Calculated properties

8H-SiC (space group P63mc), -4.5% uniaxial strain along [0001] by GFN1-xTB (tight binding) → electron effective mass 0.54 m_e [experimental value: unstrained SiC (α, P63mc): electron mass 0.6 m_e (averaged effective mass)]
ordered W0.25Mo0.75Te2 (space group P-6m2) by r²SCAN → computed smallest direct gap 1.025 eV
NaLiCl2 (space group P4/mmm), -4.5% biaxial strain in the (001) plane by PBE → lattice constant a 3.689 Å, lattice constant c 5.623 Å, density 2.188 g/cm³, mean distance to the nearest neighbour 2.609 Å, shortest distance from Li to its first shell of neighbours 2.609 Å, longest distance from Li to its first shell of neighbours 2.811 Å
ZrNbHf2Si4 (space group Pmmm) by PBE → density of states within about 0.2 eV of the Fermi level 0.482 states/eV per atom
ZrTaNb5N7 (space group Cm) by PBE → formation energy -1.30 eV/atom
Ga2AlAs3 (space group P3m1) by GW (G0W0 from PBE) → computed smallest direct gap 1.155 eV
CdGeS2 (space group I4/mcm), +1.2% biaxial strain in the (001) plane by rev-vdW-DF2 → lattice constant a 8.509 Å, lattice constant c 5.860 Å, density 3.901 g/cm³, mean distance to the nearest neighbour 2.447 Å, shortest distance from Ge to its first shell of neighbours 2.286 Å, longest distance from Ge to its first shell of neighbours 2.286 Å
NiAs-type CrSb, uniaxial [11-20] strain of +2% by WC → magnetic moment 1.40 μB/atom
Co2PtNi9 (space group P4/mmm) by PBE → formation energy -0.01 eV/atom
TaW6 (space group C2/m), under biaxial strain of -1.2% in the (001) plane by AM05 → computed band gap 0.00 eV
ordered ZnIn0.5Al1.5 (space group Fmm2) by LDA → density of states within about 0.2 eV of the Fermi level 0.382 states/eV per atom
YHf2Zr (space group Pmm2), +3.6% uniaxial strain along [001], other dimensions held by r²SCAN → lowest optical phonon at the zone centre (negative if imaginary) 70.70 cm⁻¹
BaZrTe6 (space group Amm2), -3% biaxial strain in the (001) plane by PBE+D3(BJ) → lattice constant a 4.182 Å, lattice constant b 4.196 Å, lattice constant c 26.43 Å, density 7.117 g/cm³, mean distance to the nearest neighbour 3.034 Å, shortest distance from Zr to its first shell of neighbours 2.966 Å
Ti3CoPd2Ge3 (space group Amm2) by optB86b-vdW → density of states within about 0.2 eV of the Fermi level 0.787 states/eV per atom
GdCuInO4 (space group I4mm) by LAK → magnetic moment 1.01 μB/atom
Fe2Co3Cu3 (space group P-4m2) by EAM (force field) (remark: without LO-TO splitting) → highest zone-center phonon 293 cm-1
GaAl2B3N6 (space group Cm), uniaxial [100] strain of +1.5% by SevenNet-0+D3(BJ) (machine-learned potential) → volume 8.3 Å³/atom
half-Heusler DyPtBi by r²SCAN → volume 25.2 Å³/atom
ZrPt2NiSi4 (space group Pm) by PET-OMat-S (machine-learned potential) → formation energy -0.50 eV/atom
YLuSi2O7 (space group C2), uniaxial [010] strain of +1.5% by PBEsol → lattice constant a 6.763 Å, lattice constant b 8.984 Å, lattice constant c 4.700 Å, density 5.142 g/cm³, mean distance to the nearest neighbour 1.742 Å, shortest distance from Y to its first shell of neighbours 2.229 Å
ordered Zr0.5Ti0.5Si (space group Cmmm) by LDA → volume 15.6 Å³/atom
zinc-blende ZnSe by vdW-DF-cx → shear modulus (Hill average) 19.66 GPa, Young's modulus (Hill average) 53.81 GPa, elastic constant C11 83.78 GPa, elastic constant C12 60.27 GPa, elastic constant C44 27.75 GPa [experimental value: shear modulus 28.5 GPa (polycrystal), Young's modulus 67 GPa (polycrystal, standard CVD), C11 81 GPa (298 K), C12 48.81 GPa (single crystal), C44 44.1 GPa (cubic ZnS structure)]
SbGaN2 (space group P3m1) by revPBE (remark: doubtful: it relaxed to a cell whose proportions differ from the given one's by over 8%) → formation energy 0.29 eV/atom
TiNb3Ru8Al4 (space group R-3m), under biaxial strain of +1.2% in the (0001) plane by PET-OMat-S (machine-learned potential) → energy relative to the unstrained cell 4.877 meV/atom, mean in-plane stress, positive in tension 4.379 GPa
orthorhombic BaTiO3, under biaxial strain of +2.4% in the (100) plane by revPBE (remark: without LO-TO splitting) → highest zone-center phonon 605 cm-1 [experimental value: unstrained BaTiO3 (Amm2): highest zone-centre phonon 532 cm⁻¹ (Raman scattering)]
Sn2SO, 2D sheet, biaxial strain ε_∥ = +2% by PBE+D3(BJ) (remark: doubtful) → electron affinity 3.40 eV
CdZn5O6 (space group Cm), uniaxial [100] strain of +2% by PBE → volume 13.2 Å³/atom
Cs2MnFeS4 (space group Imm2), -1% biaxial strain in the (001) plane by PBE (remark: not the ground state) → largest spin moment on one atom 2.262 μB, energy relative to the unstrained cell 0.774 meV/atom, mean in-plane stress, positive in tension -0.345 GPa
ordered WS0.5Se1.5 (space group P-6m2), uniaxial [11-20] strain of -3%, laterally clamped by HSE06@PBE → computed smallest direct gap 1.824 eV
BaTi2SnO6 (space group P4/mmm) by PBEsol+U → computed band gap 1.71 eV
SnPb3 (space group Fm-3m) by LAK (remark: doubtful) → mean Fermi velocity 10.84 10⁵ m/s
KHgAs3O6 (space group R3) by LDA (remark: doubtful) → hole mass (harmonic mean over directions) 0.910 m_e